DFT results

tantalum niobium oxide (TaNbO4) (C2/c) | hybrid DFT (HSE06) | atomic volume: 11.5 Å^3/atom
TcZn8Si7Sb16 (I-4) | DFT (PBEsol) | atomic volume: 27.0 Å^3/atom
cadmium zinc selenide (CdZn4Se5) (I-4) | DFT (r2SCAN) | atomic volume: 23.8 Å^3/atom
LiIn2AsSe2 (I-4m2) | r2SCAN+rVV10 | atomic volume: 26.5 Å^3/atom
orthorhombic NaTaO3 (Pnma) | DFT (r2SCAN) | atomic volume: 11.7 Å^3/atom [experiment: volume 11.74 Å³/atom (diffraction)]
NASICON-type TlTi2(PO4)3 | hybrid DFT (HSE06) | atomic volume: 13.2 Å^3/atom
yttrium rhodium silicide (YRhSi2) (Cmcm) | DFT (r2SCAN) | atomic volume: 17.7 Å^3/atom
Sr3Sn5 intermetallic (Cmcm) | DFT (r2SCAN) | atomic volume: 31.8 Å^3/atom [experiment: volume 30.90 Å³/atom (diffraction)]
yttrium silver oxide (YAgO2) (R-3m) | DFT (r2SCAN) | atomic volume: 16.5 Å^3/atom
hcp Ag (P6_3/mmc) | DFT (r2SCAN) | atomic volume: 17.3 Å^3/atom [experiment: volume 17.81 Å³/atom (diffraction)]
MnRu6Al5 (Cmmm) | DFT (r2SCAN) | atomic volume: 13.2 Å^3/atom
samarium rhodium palladium antimonide (Sm8RhPd7Sb16) (I-4m2) | DFT (PBEsol) | atomic volume: 23.2 Å^3/atom
CaTi16C8As7 (P-6m2) | DFT (r2SCAN) | atomic volume: 13.5 Å^3/atom
Y2SbSe (Pmmn) | DFT (r2SCAN) | atomic volume: 26.9 Å^3/atom
orthorhombic perovskite YScO3 | hybrid DFT (HSE06) | atomic volume: 12.2 Å^3/atom
Ba2PtSb2 (C2/m) | r2SCAN+rVV10 | atomic volume: 33.3 Å^3/atom
yttrium ruthenium germanide (Y2Ru3Ge5) (Ibam) | DFT (r2SCAN) | atomic volume: 17.5 Å^3/atom
lithium nickel phosphide (Li2Ni12P7) (P-6) | DFT (r2SCAN) | atomic volume: 11.6 Å^3/atom [experiment: volume 12.07 Å³/atom (diffraction)]
Zr5Co4Ni (C2/m) | DFT (r2SCAN) | atomic volume: 16.4 Å^3/atom
CaAg2Zn3 intermetallic (P6/mmm) | DFT (r2SCAN) | atomic volume: 18.4 Å^3/atom
WCu3Si8P12 (P1) | DFT (r2SCAN) | atomic volume: 18.1 Å^3/atom
TlAgCd2Se4 (Cm) | DFT (r2SCAN) | atomic volume: 29.0 Å^3/atom
niobium germanide (NbGe) (Fm-3m), without spin polarization | DFT (r2SCAN) | atomic volume: 18.0 Å^3/atom
V2O5 (Pnma) | r2SCAN+rVV10 | atomic volume: 12.4 Å^3/atom [experiment: V2O5 (Pmmn): volume 12.80 Å³/atom (292 K, diffraction)]